{"formula": "TiTaCr2C2", "sg": "No. 99", "xc": "SevenNet-0 (machine-learned potential)", "G_Hill [GPa]": 80.37, "E_VRH [GPa]": 219.4, "elastic stiffness coefficient c11 [GPa]": 341.6, "elastic stiffness coefficient c12 [GPa]": 259.0, "elastic stiffness coefficient c13 [GPa]": 198.5, "elastic stiffness coefficient c33 [GPa]": 440.2}
{"formula": "Zn2GaAl3O8", "sg": "No. 8", "xc": "MACE-MPA-0 (machine-learned potential)", "G_Hill [GPa]": 67.53, "E_VRH [GPa]": 180.2, "ν_H": 0.334, "polycrystalline longitudinal sound velocity [km s⁻¹]": 7.612, "shear sound speed (polycrystalline) [km s⁻¹]": 3.798, "elastic Debye temperature θ_D [K]": 581.7}
{"formula": "Zr4CN3", "sg": "Pm-3m", "xc": "PET-MAD-S 1.6 (machine-learned potential)", "G_Hill [GPa]": 149.2, "E_VRH [GPa]": 361.7, "elastic stiffness coefficient c11 [GPa]": 484.1, "elastic stiffness coefficient c12 [GPa]": 71.71, "elastic stiffness coefficient c44 [GPa]": 119.9, "ν_H": 0.212}
{"formula": "HfSSe", "sg": "No. 12", "xc": "PBE+D3(BJ)", "G_Hill [GPa]": 26.64, "E_VRH [GPa]": 64.45}
{"formula": "CoPdGe", "sg": "P4/nmm", "xc": "SevenNet-0 (machine-learned potential)", "G_Hill [GPa]": 31.45, "E_VRH [GPa]": 88.65, "elastic stiffness coefficient c11 [GPa]": 174.9, "elastic stiffness coefficient c12 [GPa]": 144.6, "elastic stiffness coefficient c13 [GPa]": 141.7, "elastic stiffness coefficient c33 [GPa]": 305.0}
{"formula": "Cd2ZnTe3", "sg": "No. 119", "xc": "PET-OMat-S+D3(BJ) (machine-learned potential)", "G_Hill [GPa]": 14.48, "E_VRH [GPa]": 38.96, "elastic stiffness coefficient c11 [GPa]": 65.74, "elastic stiffness coefficient c12 [GPa]": 23.13, "elastic stiffness coefficient c13 [GPa]": 36.69, "elastic stiffness coefficient c33 [GPa]": 54.79}
{"formula": "MgCr2Te4", "sg": "No. 227", "case": "at 5 GPa", "xc": "CHGNet 0.3.0 (machine-learned potential)", "G_Hill [GPa]": 2.96, "E_VRH [GPa]": 8.81, "elastic stiffness coefficient c11 [GPa]": 113.9, "elastic stiffness coefficient c12 [GPa]": 112.6, "elastic stiffness coefficient c44 [GPa]": 7.08, "ν_H": 0.487}
{"formula": "GaBP2", "sg": "No. 160", "xc": "PET-OMat-S (machine-learned potential)", "G_Hill [GPa]": 72.45, "E_VRH [GPa]": 176.5, "elastic stiffness coefficient c11 [GPa]": 190.6, "elastic stiffness coefficient c12 [GPa]": 47.04, "elastic stiffness coefficient c13 [GPa]": 52.95, "elastic stiffness coefficient c33 [GPa]": 263.5}
{"formula": "indium monoarsenide (InAs)", "sg": "No. 205", "xc": "PET-OMat-S+D3(BJ) (machine-learned potential)", "G_Hill [GPa]": 24.87, "E_VRH [GPa]": 64.68, "elastic stiffness coefficient c11 [GPa]": 87.69, "elastic stiffness coefficient c12 [GPa]": 37.11, "elastic stiffness coefficient c44 [GPa]": 24.59, "ν_H": 0.300, "measured": "InAs (F-43m): shear modulus 30.5 GPa (isotropic average), Young's modulus 74 GPa, Poisson's ratio 0.282 (isotropic average of measured elastic constants)"}
{"formula": "ZrTa7Si8", "sg": "No. 38", "xc": "PET-OMat-S (machine-learned potential)", "G_Hill [GPa]": 61.26, "E_VRH [GPa]": 163.3}
{"formula": "ordered AlP0.75As0.25", "sg": "No. 8", "xc": "GFN1-xTB (tight binding)", "G_Hill [GPa]": 35.85, "E_VRH [GPa]": 91.78, "ν_H": 0.280, "Vickers hardness (empirical model) [GPa]": 5.413, "polycrystalline longitudinal sound velocity [km s⁻¹]": 6.629, "shear sound speed (polycrystalline) [km s⁻¹]": 3.663}
{"formula": "AgAl7", "sg": "P-6m2", "xc": "EAM (force field)", "G_Hill [GPa]": 25.80, "E_VRH [GPa]": 70.51, "elastic stiffness coefficient c11 [GPa]": 138.6, "elastic stiffness coefficient c12 [GPa]": 76.84, "elastic stiffness coefficient c13 [GPa]": 57.24, "elastic stiffness coefficient c33 [GPa]": 134.3}
{"formula": "CeHgSn", "sg": "No. 186", "xc": "SevenNet-l3i5 (machine-learned potential)", "G_Hill [GPa]": 14.70, "E_VRH [GPa]": 40.30, "elastic stiffness coefficient c11 [GPa]": 83.05, "elastic stiffness coefficient c12 [GPa]": 60.21, "elastic stiffness coefficient c13 [GPa]": 42.53, "elastic stiffness coefficient c33 [GPa]": 48.53}
{"formula": "hafnium germanate (HfGeO4)", "sg": "No. 109", "xc": "MACE-MPA-0 (machine-learned potential)", "G_Hill [GPa]": 92.66, "E_VRH [GPa]": 238.3, "elastic stiffness coefficient c11 [GPa]": 356.1, "elastic stiffness coefficient c12 [GPa]": 20.34, "elastic stiffness coefficient c13 [GPa]": 135.3, "elastic stiffness coefficient c33 [GPa]": 423.8}
{"formula": "Ba3HfSn2O9", "sg": "No. 164", "xc": "SevenNet-l3i5 (machine-learned potential)", "G_Hill [GPa]": 92.21, "E_VRH [GPa]": 228.8, "elastic stiffness coefficient c11 [GPa]": 268.9, "elastic stiffness coefficient c12 [GPa]": 85.31, "elastic stiffness coefficient c13 [GPa]": 86.58, "elastic stiffness coefficient c33 [GPa]": 268.9}
{"formula": "CuPt-ordered GaAlAs2", "sg": "R3m", "xc": "DFT-LDA", "G_Hill [GPa]": 44.22, "E_VRH [GPa]": 110.6}
{"formula": "HfNb3Si8", "sg": "No. 21", "xc": "PET-MAD-S 1.6 (machine-learned potential)", "G_Hill [GPa]": 118.7, "E_VRH [GPa]": 282.8}
{"formula": "AlB2", "sg": "P6/mmm", "case": "on the lattice of MgB2", "xc": "PET-OMAD-S (machine-learned potential)", "G_Hill [GPa]": 58.44, "E_VRH [GPa]": 151.2, "elastic stiffness coefficient c11 [GPa]": 449.8, "elastic stiffness coefficient c12 [GPa]": 42.33, "elastic stiffness coefficient c13 [GPa]": -11.77, "elastic stiffness coefficient c33 [GPa]": 233.6, "measured": "unstrained AlB2 (P6/mmm): Young's modulus 500 GPa (single crystal, platelets, tensile, in platelet plane)"}
{"formula": "caesium magnesium fluoride (CsMgF3)", "sg": "No. 221", "xc": "r²SCAN", "G_Hill [GPa]": 43.65, "E_VRH [GPa]": 109.6, "elastic stiffness coefficient c11 [GPa]": 114.4, "elastic stiffness coefficient c12 [GPa]": 54.77, "elastic stiffness coefficient c44 [GPa]": 56.37}
{"formula": "ordered InSe0.75S0.25", "sg": "No. 156", "xc": "PET-OMat-S+D3(BJ) (machine-learned potential)", "G_Hill [GPa]": 13.81, "E_VRH [GPa]": 35.45, "elastic stiffness coefficient c11 [GPa]": 62.94, "elastic stiffness coefficient c12 [GPa]": 21.59, "elastic stiffness coefficient c13 [GPa]": 12.70, "elastic stiffness coefficient c33 [GPa]": 37.10}
{"formula": "Na6AsBi", "sg": "No. 187", "xc": "PET-MAD-S 1.6 (machine-learned potential)", "G_Hill [GPa]": 9.95, "E_VRH [GPa]": 25.65, "elastic stiffness coefficient c11 [GPa]": 38.12, "elastic stiffness coefficient c12 [GPa]": 19.24, "elastic stiffness coefficient c13 [GPa]": 4.85, "elastic stiffness coefficient c33 [GPa]": 48.58}
{"formula": "ilmenite-type MgGeO3", "sg": "R-3", "xc": "rigid-ion Morse (force field)", "G_Hill [GPa]": 91.32, "E_VRH [GPa]": 235.8, "elastic stiffness coefficient c11 [GPa]": 379.1, "elastic stiffness coefficient c12 [GPa]": 145.8, "elastic stiffness coefficient c13 [GPa]": 89.89, "elastic stiffness coefficient c33 [GPa]": 304.2}
{"formula": "titanium trialuminide (TiAl3)", "sg": "No. 139", "case": "on the lattice of ZrAl3", "xc": "PET-OMat-S (machine-learned potential)", "G_Hill [GPa]": 50.99, "E_VRH [GPa]": 122.8, "elastic stiffness coefficient c11 [GPa]": 136.6, "elastic stiffness coefficient c12 [GPa]": 42.07, "elastic stiffness coefficient c13 [GPa]": 33.27, "elastic stiffness coefficient c33 [GPa]": 132.5, "measured": "unstrained TiAl3 (DO_22, I4/mmm): Young's modulus 216 GPa (298 K); unstrained TiAl3 (tI8, I4/mmm): shear modulus 93 GPa (polycrystal, average of single-crystal constants)"}
{"formula": "MgGeAs2", "sg": "Pna21", "xc": "PET-OMat-S (machine-learned potential)", "G_Hill [GPa]": 25.25, "E_VRH [GPa]": 64.94, "ν_H": 0.286, "polycrystalline longitudinal sound velocity [km s⁻¹]": 4.592, "shear sound speed (polycrystalline) [km s⁻¹]": 2.514, "elastic Debye temperature θ_D [K]": 283.0}
{"formula": "Sc2GaAlO6", "sg": "No. 8", "xc": "MACE-MPA-0 (machine-learned potential)", "G_Hill [GPa]": 70.29, "E_VRH [GPa]": 177.0}
{"formula": "Mo9PtNiCu", "sg": "No. 99", "xc": "MACE-MPA-0 (machine-learned potential)", "G_Hill [GPa]": 58.68, "E_VRH [GPa]": 163.3, "elastic stiffness coefficient c11 [GPa]": 302.2, "elastic stiffness coefficient c12 [GPa]": 216.8, "elastic stiffness coefficient c13 [GPa]": 232.1, "elastic stiffness coefficient c33 [GPa]": 287.5}
{"formula": "Al3As2Sb", "sg": "P3m1", "case": "on the lattice of Ga3As2Sb", "xc": "GGA-PBEsol", "G_Hill [GPa]": 34.98, "E_VRH [GPa]": 89.62, "elastic stiffness coefficient c11 [GPa]": 120.8, "elastic stiffness coefficient c12 [GPa]": 43.90, "elastic stiffness coefficient c13 [GPa]": 38.19}
{"formula": "Sn2GePb", "sg": "No. 156", "xc": "SevenNet-0 (machine-learned potential)", "G_Hill [GPa]": 6.41, "E_VRH [GPa]": 18.11, "elastic stiffness coefficient c11 [GPa]": 40.59, "elastic stiffness coefficient c12 [GPa]": 28.12, "elastic stiffness coefficient c13 [GPa]": 31.34, "elastic stiffness coefficient c33 [GPa]": 47.24}
{"formula": "chalcopyrite CdSnAs2", "sg": "I-42d", "xc": "GGA-PBEsol", "remark": "doubtful", "G_Hill [GPa]": 23.55, "E_VRH [GPa]": 61.83, "elastic stiffness coefficient c11 [GPa]": 75.91, "elastic stiffness coefficient c12 [GPa]": 44.93, "elastic stiffness coefficient c13 [GPa]": 44.60, "elastic stiffness coefficient c33 [GPa]": 74.61, "measured": "Young's modulus 75 GPa"}
{"formula": "CuAlSiSe4", "sg": "No. 40", "xc": "PET-OMAD-S (machine-learned potential)", "G_Hill [GPa]": 16.89, "E_VRH [GPa]": 44.39, "highest Gamma-point phonon wavenumber of the calculated cell [cm⁻¹]": 436.1, "relative energy E_rel (reference: I-4 ordering) [meV/atom]": 137.0}
{"formula": "ordered Hf0.5Ti0.5C", "sg": "No. 123", "xc": "PET-OMAD-S (machine-learned potential)", "G_Hill [GPa]": 159.7, "E_VRH [GPa]": 394.5, "elastic stiffness coefficient c11 [GPa]": 456.1, "elastic stiffness coefficient c12 [GPa]": 183.9, "elastic stiffness coefficient c13 [GPa]": 105.0, "elastic stiffness coefficient c33 [GPa]": 532.5}
{"formula": "tungstic oxide (WO3)", "sg": "No. 221", "xc": "PET-MAD-S 1.6 (machine-learned potential)", "G_Hill [GPa]": 117.5, "E_VRH [GPa]": 299.2, "elastic stiffness coefficient c11 [GPa]": 572.3, "elastic stiffness coefficient c12 [GPa]": 43.14, "elastic stiffness coefficient c44 [GPa]": 63.45}